Computed values

Al2ScYO6 in I-42m / GGA-PBE / volume per atom 10 Å^3/atom
ZnMgO2 in P-4m2 / HSE06@PBE / calculated minimum direct energy gap 3.592 eV [lab value: ZnMgO2 (alloy, P63mc): band gap 4.5 eV (film)]
RbSrLaTeO6 in F-43m, +0.8% biaxial strain in the (111) plane / GGA-PBE (remark: doubtful: the cells may differ in a second way, such as a distortion that only some of them made, so their differences needn't come from the stated change) / cell parameter a 8.638 Å / density 5.520 g/cm^3 / average nearest-neighbor distance 2.183 Å / minimum first-shell distance around O 1.953 Å / longest O–neighbour distance in the first coordination sphere 1.968 Å / ε⊥ (normal to the (111) plane) -1.071 %
SnInAg2 in P3m1, +1.6% biaxial strain in the (0001) plane, other dimensions held / PET-MAD-S 1.6 (machine-learned potential) / strain energy per atom 4.042 meV/atom / mean biaxial stress (tension positive) 1.779 GPa
HfZrSiGe in Pmmm / PET-OMat-S (machine-learned potential) / ΔHf -0.5 eV/atom
SnSiO4 in C2 / GGA-PBEsol (remark: doubtful) / hole effective mass (harmonic mean over directions) 6.634 mₑ
PdHfSe4 in P2/m, on the lattice of HfPdTe4 / rVV10 / calculated VBM–CBM gap 0.0 eV
zinc-blende GaN, +3% biaxial strain in the (110) plane / DFT-LDA / volume per atom 12 Å^3/atom [lab value: unstrained GaN (P63mc): volume 11.52 Å³/atom (diffraction)]
InSe, freestanding sheet / GGA-PBE (remark: without LO-TO splitting) / top zone-centre optical mode 216 cm⁻¹
MgZnHfSnO6 in R3, +2.4% uniaxial strain along [0001] / GGA-PBEsol / volume per atom 11 Å^3/atom
MoTiSr3O7 in I4mm, -1.6% uniaxial strain along [100] / GGA-PBEsol / volume per atom 13 Å^3/atom
Ta2CrCsO7 in Pmc21 / PBE+U / cell parameter a 11.38 Å / length of lattice vector b 5.207 Å / lattice constant c 5.435 Å
Sn2Ag3Ta3 in P4mm / PET-OMat-S (machine-learned potential) / volume per atom 19 Å^3/atom
MoW6Ta in P2/m, +2% biaxial strain in the (001) plane / GGA-PBE / volume per atom 17 Å^3/atom
Ti3Mo2N5 in Immm / GGA-PBE / volume per atom 10 Å^3/atom
Zn3MgB in P6/mmm, at 6 GPa / GGA-PBE / volume per atom 14 Å^3/atom